DFT results

At the DFT-r2SCAN level, the (116) facet of Pd4Cu3Si (#139) shows an E_vac − E_F of 4.65 eV. At the vdW-DF-cx level, ZrTe3 (#11) shows a volume of 28.3 Å3/atom. When it is measured, the volume is 28.95 Å³/atom (293 K, diffraction). According to the study of adsorption in HSE06 (starting from r²SCAN's structures), the (010) facet of NbGaSi (#63) (slab: large) has a ΔE_O* (HSE06) of -0.111 eV. According to DFT-r2SCAN, the (131) facet of WReB (#69) has a surface energy of 2.89 J m-2. At the DFT-r2SCAN level, half-Heusler LiMgBi (F-43m) shows a shear modulus μ of 25 GPa and a modulus of elasticity in tension of 61 GPa. At the DFT-r2SCAN level, Zr8BN7 (#225) (without spin polarization) shows a ρ_calc of 7.04 g/cc, a cohesive energy of 7.11 eV/atom and a DOS at E_F of 0.38 per eV per atom. According to r²SCAN, harmonic, Tl2HgSiSe4 (#121) has a min ω_opt(Γ) (r2SCAN, < 0 if imaginary) of 21 cm-1, a highest optical phonon frequency at the Gamma point calculated with r2SCAN without LO/TO splitting of 395 cm-1, a lowest phonon frequency at cell-doubling wave vectors from r2SCAN (negative values denote imaginary modes) of -12 cm-1, a largest imaginary phonon frequency (r2SCAN, given as negative, 0 if none) of -12 cm-1 and a maximum phonon frequency (r2SCAN) of 416 cm-1. According to DFT-r2SCAN, the (311) surface of Sc2VIr5B2 (P4/mbm) has a surface energy of 2.21 J m-2. At the DFT-r2SCAN level, the (110) surface of Cs2RbYBr6 (Fm-3m) shows a surface energy of 0.12 J m-2. At the DFT-HSE06 level, YInO3 (#185) shows a HSE06 Fermi surface complexity factor for electrons of 1, a HSE06 conduction-band effective mass in the light-mass direction of 0.40 m_0, a HSE06 conduction-band effective mass in the heavy-mass direction of 0.42 m_0, a HSE06 minimum direct CB1–CB2 splitting near the CBM of 0.90 eV, an assured HSE06 conduction-band complexity factor of 1 and an assured conduction-band density of states effective mass at the HSE06 level of 0.40 m_0. At the DFT-PBEsol level, the (100) facet of B2 ScIr shows a surface energy of 2.45 J m-2. At the r²SCAN+rVV10 level, AgUBr6 (#5) shows a volume of 31.4 Å3/atom.